Calculated properties

DFT (PBEsol) predicts that the (101) face of La$_{3}$N$_{6}$V$_{2}$ [I4/mmm, No. 139] (3.8 Å slab) has a surface energy γ of 1.27 J/m².
MACE-MPA-0 (machine-learned potential) gives Al$_{5}$Co$_{2}$Ni$_{2}$Rh [P4/mmm, No. 123] an arithmetic mean of the Voigt and Reuss shear moduli of 93.84 GPa, a Hill Young's modulus E$_{H}$ of 240.5 GPa, a c$_{11}$ of 274.9 GPa, a c$_{12}$ of 139.7 GPa, a c$_{13}$ of 141.1 GPa and a c$_{33}$ of 258.7 GPa.
DFT (PBEsol) predicts that Cr6AlP [Pm-3] has a mean density of states in a window of roughly ±0.4 eV centred on E$_{F}$ of 0.676 states/eV per atom.
DFT-LDA predicts that the (10$\bar{1}$0) face of Cu$_{2}$Pt [P$\bar{3}$m1, No. 164] (11.6 Å slab) has a mean density of states in a window of roughly ±0.2 eV centred on E$_{F}$ of 0.495 states/eV per atom.
r2SCAN meta-GGA gives the neutral Li interstitial in MnS$_{4}$Sc$_{2}$ [Fd$\bar{3}$m, No. 227] (28-atom supercell, referenced to the pure elements) (remark: not the ground state) a defect formation enthalpy ΔH$_{f}$ of -0.44 eV.
optB88-vdW gives an As-on-In substitution in Cu3Au-type InPt$_{3}$ (site fraction 1/8) (remark: doubtful: it includes the strain energy of another functional's geometry) an energy of substitution of 1.35 eV.
rev-vdW-DF2 predicts that the (101) face of HfIn$_{3}$Sc$_{2}$ [P4/mmm, No. 123] (12.2 Å slab) has a mean density of states in a window of roughly ±0.2 eV centred on E$_{F}$ of 0.940 states/eV per atom.
HSEsol gives a Cr-on-Ga substitution in chalcopyrite CuGaTe$_{2}$ [I$\bar{4}$2d, No. 122] (site fraction 1/10) (remark: doubtful: the k-mesh, or the interpolation on it, may be too coarse) a computed largest energy gap near the Fermi level of 0.733 eV. In experiments on undoped CuGaTe2 (chalcopyrite, I-42d), the band gap is 1.24 eV.
PBEsol+DMFT gives a neutral Al-on-Ti antisite in Mg2Ti3AlS8 [R-3m] (28-atom cell) a largest paramagnetic-state d-shell local moment at long times of 0.816 Bohr magnetons and a largest instantaneous d-electron local moment of 1.546 Bohr magnetons.
DFT (PBEsol) predicts that the (10$\bar{1}$1) face of Fe$_{3}$Ga$_{2}$ [R$\bar{3}$m, No. 166] (6.7 Å slab) has a net spin moment of 1.38 Bohr magnetons per atom.
BEEF-vdW gives a Ba-on-Gd substitution in GdO$_{4}$V [I4$_{1}$/amd, No. 141] (site fraction 1/6) (remark: doubtful) a net μ$_{spin}$ per cell of 34.49 Bohr magnetons and a largest on-site spin moment of 6.760 Bohr magnetons.
HSE12 gives AlB$_{3}$N$_{2}$P$_{2}$ [Cm, No. 8] a computed smallest valence-to-conduction band gap at the same k-point of 3.388 eV and a median energy of optical excitations of 7.657 eV.
WC gives the (111) face of Te [Pm$\bar{3}$m, No. 221] (9.1 Å slab) a WF of 4.56 eV. Measurements on Te (P3121) find a work function of 4.95 eV.
GW (G0W0 from r2SCAN) gives Li$_{4}$O$_{8}$SeTe [P222$_{1}$, No. 17] a computed E$_{gap}$ of 4.81 eV.
HSE06 hybrid DFT predicts that the (001) surface of ScSe2 [C2/m] (5.2 Å film) has an IP of 5.88 eV.
r2SCAN+rVV10 gives the (110) face of CoGeMgRu [F$\bar{4}$3m, No. 216] (10.4 Å slab) a WF of 4.32 eV.
GAM predicts that the (101) face of Nb$_{8}$Ru [I4/mmm, No. 139] (6.1 Å slab) has a mean density of states in a window of roughly ±0.2 eV centred on E$_{F}$ of 1.163 states/eV per atom.
PET-OMAD-S (machine-learned potential) predicts that TiIn3 [I4/mmm] has a c$_{44}$ of 41.05 GPa, a polycrystalline Poisson's ratio ν (Hill average) of 0.273, a longitudinal wave velocity of the polycrystalline aggregate of 4.207 km s⁻¹, a transverse wave speed c$_{T}$ in a polycrystalline solid of 2.351 km s⁻¹ and a θ$_{D}$ from the mean sound velocity of 284.9 K.
DFT-LDA gives the (10$\bar{1}$0) face of AlNi$_{5}$ [P$\bar{6}$2m, No. 189] (11.2 Å slab) a WF of 4.41 eV.
DFT (PBEsol) gives the (11-20) surface of Zr6AlO [R-3] (12.5 Å film) a WF of 3.62 eV.
HSE06 hybrid DFT gives Ba$_{2}$Pd$_{4}$S$_{7}$Sb [Cm, No. 8] (two dopants in close proximity) a computed largest energy gap near the Fermi level of 0.526 eV and a computed HOMO-LUMO energy gap ΔE$_{HL}$ of 0.526 eV.
HSE12s predicts that the (110) face of Fe$_{4}$Ge [I4/m, No. 87] (8.7 Å slab) has a computed E$_{gap}$ of 0.00 eV.
HSE06 hybrid DFT gives a neutral Xe interstitial in Y8Te [P-62m] (27-atom cell) a mean density of states in a window of roughly ±0.4 eV centred on E$_{F}$ of 0.825 states/eV per atom.
WC gives a Tl-on-Si substitution (site 3 of 3) in orthorhombic BaSi$_{2}$ (site fraction 1/16) (remark: doubtful: the moment doesn't fit the electron count, so bands are partly filled on this k-mesh) a net μ$_{spin}$ per cell of 0.832 Bohr magnetons and a largest on-site spin moment of 0.066 Bohr magnetons.